Computed values

crystal  space group  system  method  remark  result  experiment
yttrium disilicate  Fd-3m, cubic  ε_[110] = -0.5%, uniaxial  PET-MAD-S 1.6 (machine-learned potential)  -  volume 10.1 Å³ per atom  unstrained Y2Si2O7 (C2/m): volume = 12.91 Å³/atom (100 K, diffraction)
NiRh  I4_1/amd, tetragonal  -  PBEsol  -  density of states within about 0.2 eV of the Fermi level 1.614 states/eV per atom; mean Fermi velocity 2.579 10⁵ m/s  -
Eu2PtCuAl4  Amm2  -  HSE06  -  volume 21.3 Å³ per atom  -
Ru4CoNi3  Imm2  at 20 GPa  PBEsol  -  volume 11.3 Å³ per atom  -
AlNi3Mn2S8  R-3m, rhombohedral  -  PBEsol+DMFT  -  largest lasting moment of a d shell in the paramagnet 4.468 μB; largest instantaneous moment of a d shell 4.538 μB  -
Hg2MgSTe2  I-4m2  -1% biaxial strain in the (110) plane  B3PW91  -  calculated band gap 1.26 eV  -
NiCuRu4Ta2  P4/mmm, tetragonal  -  PBEsol  -  calculated band gap 0.00 eV  -
NbZrC  P-3m1, trigonal  under an applied pressure of 2.5 GPa  PBEsol  -  calculated band gap 0.00 eV  -
Sn3ZrS4Se4  P2/m  -  PET-MAD-S 1.6+D3(BJ) (machine-learned potential)  -  formation energy -0.79 eV per atom  -
L12 Ni3Pt  -  strained +1.2% in shear between [110] and [001]  LDA  -  magnetic moment 0.54 μB per atom  unstrained Ni3Pt (Cu3Au type, Pm-3m): saturation moment per atom = 0.415 μB (0 K, ordered state)
Ag5Sn2  P-1  -0.8% biaxial strain in the (010) plane  TM  -  density of states within about 0.2 eV of the Fermi level 0.327 states/eV per atom  -
Mn3GeN2  P6_3/mmc, hexagonal  -  PBEsol  -  magnetic moment 0.69 μB per atom  -
C6N6Se3  P2_1/m, monoclinic  -  HSE06+D3(BJ)  -  electron effective mass 1.26 electron masses  -
HgCdTl4Si2Se8  P-42m, tetragonal  using the Tl4CdHgSi2Te8 cell parameters  MVS  -  electron effective mass 0.45 electron masses  -
In2CO  R-3m  +1.6% biaxial strain in the (0001) plane  SCAN  -  calculated band gap 0.00 eV  -
MgPbS2  Pmmn, orthorhombic  -  LDA  -  volume 22.0 Å³ per atom  -
Pd3Sc2Y  P4/mmm, tetragonal  under an applied pressure of 2.5 GPa  SCAN  -  density of states within about 0.2 eV of the Fermi level 0.576 states/eV per atom  -
FeScO3  P4mm, tetragonal  -  PBEsol+DMFT  -  largest lasting moment of a d shell in the paramagnet 4.631 μB; largest instantaneous moment of a d shell 4.665 μB  -
epsilon-tantalum nitride  P-62m, hexagonal  strained +2.4% in shear between [1-100] and [11-20]  SCAN  -  density of states within about 0.2 eV of the Fermi level 0.092 states/eV per atom  -
In2MgSiO6  R-3, rhombohedral  using the MgY2SiO6 cell parameters  MACE-MPA-0 (machine-learned potential)  -  elastic constant C44 70.24 GPa; Poisson's ratio (Hill average) 0.266; longitudinal speed of sound in a polycrystal 6.567 km/s; transverse speed of sound in a polycrystal 3.709 km/s; elastic Debye temperature 558.9 K  -
Sc6ZrTa  Pmm2  -  AM05  doubtful: it includes the strain energy of another functional's geometry  formation energy 0.09 eV per atom  -
V2NbC2  R-3m, rhombohedral  -  PET-OMAD-S (machine-learned potential)  without LO-TO splitting  highest zone-center phonon 640 cm⁻¹  -
triclinic CaGe2O5  -  -  HSE06  doubtful: two programs disagree under PBEsol  shortest distance from Ge to its first shell of neighbours 1.745 Å  -
Cu2MnGeS4  I-42m  -  PBEsol+SOC  -  magnetic moment 0.62 μB per atom  -